Sr₂SbNbO₆ (Amm2) by GGA-PBEsol => formation energy from the elements -2.55 eV/atom
C11Si (Cm) by GGA-PBE => formation energy from the elements 0.30 eV/atom
GePbCSn (P3m1) by GGA-PBEsol => formation energy from the elements 0.74 eV/atom
CoCu₂Ni intermetallic (Cmmm) by GGA-PBE => formation energy from the elements 0.13 eV/atom
hafnium zirconium niobium oxide (Hf₂ZrNbO₈) (Pmm2) by WC (remark: doubtful: it includes the strain energy of another functional's geometry) => formation energy from the elements -3.26 eV/atom
Fe₄CoPt₅ intermetallic (P4/mmm) by r²SCAN (remark: doubtful: it includes the strain energy of another functional's geometry) => formation energy from the elements -0.29 eV/atom
lithium barium nitride (Li₄BaN₂) (I4₁/amd) by PBE+D3(BJ) (remark: doubtful: it includes the strain energy of another functional's geometry) => formation energy from the elements -0.51 eV/atom
LiRbO₈Br₂ (R3m) by MACE-MPA-0 (machine-learned potential) (remark: doubtful: it includes the strain energy of another functional's geometry) => formation energy from the elements -0.41 eV/atom
tin magnesium oxide (Sn₃MgO₄) (R3m) by rev-vdW-DF2 => formation energy from the elements -1.59 eV/atom
MoCoIr (Imma) by r²SCAN (remark: doubtful: it includes the strain energy of another functional's geometry) => formation energy from the elements 0.05 eV/atom
magnesium cobalt oxide (MgCo₂O₃) (P3m1) by RPBE (remark: not the ground state; doubtful: it includes the strain energy of another functional's geometry) => formation energy from the elements -1.16 eV/atom
BiK₄AsO₅ (Amm2) by GGA-PBE => formation energy from the elements -1.34 eV/atom
FeGeSi (Cmmm) by r²SCAN (remark: doubtful: it includes the strain energy of another functional's geometry) => formation energy from the elements 0.03 eV/atom
CdPbSSe (R3m) by rev-vdW-DF2 => formation energy from the elements -0.54 eV/atom
ordered AgCl₀.₆I₀.₄ (Immm) by GGA-PBEsol => formation energy from the elements -0.36 eV/atom
ruthenium cobalt nickel silicide (Ru₂CoNiSi₈) (R3m) by GGA-PBE => formation energy from the elements -0.35 eV/atom
GeGaSbTe₄, free-standing 2D crystal by GGA-PBE => formation energy from the elements -0.11 eV/atom
Pt₇TiSi₅Ge₃ (Pm) by GGA-PBEsol => formation energy from the elements -0.62 eV/atom
BiSb₃S₆ (R3m) by SevenNet-l3i5+D3(BJ) (machine-learned potential) => formation energy from the elements -0.38 eV/atom
yttrium tantalum oxide (YTaO₄) (P4̄m2) by vdW-DF => formation energy from the elements -3.29 eV/atom; vs experiment: YTaO4 (M' monoclinic, P2/c): formation enthalpy -2067 kJ/mol, or -3.571 eV/atom (powder, 298 K, oxide melt solution calorimetry with literature oxide enthalpies)
Ba3Bi2O6 (I4/mmm) by GGA-PBEsol => formation energy from the elements -2.07 eV/atom
ordered Na₀.₂₅Li₁.₇₅O (Cm) by GGA-PBEsol => formation energy from the elements -1.74 eV/atom
InBP2 (P-4m2) by PET-OMat-S (machine-learned potential) => formation energy from the elements 0.05 eV/atom
barium lead titanium oxide (BaPbTi₂O₆) (P4/mmm) by GGA-PBE (remark: doubtful: it includes the strain energy of another functional's geometry) => formation energy from the elements -2.67 eV/atom
ordered MnSe₀.₅Te₀.₅ (P6̄m2) by revPBE (remark: doubtful: it includes the strain energy of another functional's geometry) => formation energy from the elements -0.38 eV/atom
NbAs (P63/mmc) by PET-OMAD-S (machine-learned potential) => formation energy from the elements -0.47 eV/atom
ordered Hf₀.₅Zr₀.₅O₂ (I4₁/a) by DFT-LDA (remark: doubtful: it includes the strain energy of another functional's geometry) => formation energy from the elements -3.86 eV/atom
Ga₅InAs₃Sb₃ (Cm) by SevenNet-0 (machine-learned potential) => formation energy from the elements -0.21 eV/atom
AuGaS2 (R-3m) by PW91 (remark: doubtful: it includes the strain energy of another functional's geometry) => formation energy from the elements -0.39 eV/atom
Zn2PbBi (Pm) by GGA-PBE => formation energy from the elements 0.10 eV/atom
ordered GaP₀.₆As₀.₄ (Cm) by PBE+D3(BJ) (remark: doubtful: it includes the strain energy of another functional's geometry) => formation energy from the elements -0.35 eV/atom
GeNiSi (F4̄3m) by MACE-MPA-0 (machine-learned potential) => formation energy from the elements -0.21 eV/atom